Formula & Symmetry & System & Method & Calculated E$_{gap}$ [eV] & measured \\
\hline
magnesium metagermanate & C222$_1$ & - & DD-RSH-CAM with spin-orbit coupling & 7.95 & MgGeO3 (Pbca): optical gap 5.68 eV (polycrystal, 295 K, diffuse reflectance) \\
Zn4SbSe2Br & I-42m & - & r²SCANh & 1.84 & - \\
YCuTeS & P21/c & - & HSE06 & 1.15 & - \\
As$_2$BaCd$_2$O$_8$ & R$\bar{3}$ & - & HSE06 & 3.80 & - \\
SrCaLu2O5 & P21/m & - & r²SCAN & 3.03 & - \\
Sc3BSe6 & Pnma & - & r²SCAN+rVV10 & 1.61 & - \\
Ac$_5$Ge$_8$ & Fdd2 & - & HSE06 & 0.00 & - \\
Mn$_2$Na$_4$O$_{10}$RhSc$_3$ & P3m1 & - & HSE06 & 2.80 & - \\
Ba$_2$IMnO$_7$Si$_2$ & P4bm & - & HSE06 & 3.29 & - \\
MoS$_4$Zn & I$\bar{4}$ & - & HSE06 & 1.08 & - \\
Pd2S3 & Pmmn & - & HSE06 & 1.07 & - \\
S$_2$Sc & Pnma & start: r²SCAN & GW (G0W0@r²SCAN) & 2.78 & - \\
AgCu$_2$In$_3$ & Fmm2 & - & r²SCAN & 0.00 & - \\
BiFeO3 & Pc & - & r²SCAN+U & 2.82 & - \\
La3Th4Ga3 & P21/m & - & r²SCAN & 0.00 & - \\
boron arsenate & Cc & - & HSE06 & 6.75 & - \\
CMnRe & P6$_3$mc & - & r²SCAN & 0.00 & - \\
calcium ferrite-type NaO$_4$V$_2$ & - & - & HSE06 & 0.00 & - \\
Cd$_3$MgS$_4$ & I$\bar{4}$2m & - & HSE06 & 2.66 & - \\
AlAsF$_8$ & P$\bar{1}$ & - & HSE06 & 7.87 & - \\
CoNi$_3$Pt$_2$ & P4/mmm & - & r²SCAN & 0.00 & - \\
CuNi9O10 & P-1 & - & HSE06 & 2.86 & - \\
N$_2$SeTi$_2$ & P6$_3$/mmc & - & r²SCAN & 0.00 & - \\
Y2CoS5 & Pnnm & - & r²SCAN+rVV10 & 0.00 & - \\
Fe$_2$Ga$_2$Ge$_3$ & P$\bar{4}$m2 & - & r²SCAN & 0.00 & - \\
IrSe$_5$W & P$\bar{3}$m1 & - & r²SCAN+rVV10 & 0.00 & - \\
In$_2$MoO$_6$ & C2/c & - & r²SCAN+rVV10 & 2.21 & - \\
FePd$_7$ & I4/mmm & - & r²SCAN & 0.00 & - \\
Li6Mn2O5F3 & Cc & - & HSE06 & 2.81 & - \\
Au$_4$La$_2$O$_2$Ti & I4/mmm & - & r²SCAN & 0.00 & - \\
Ca$_3$O$_5$Sr$_2$ & C2/m & - & r²SCAN & 3.91 & - \\
Lu4O5 & Pbca & - & r²SCAN & 1.15 & - \\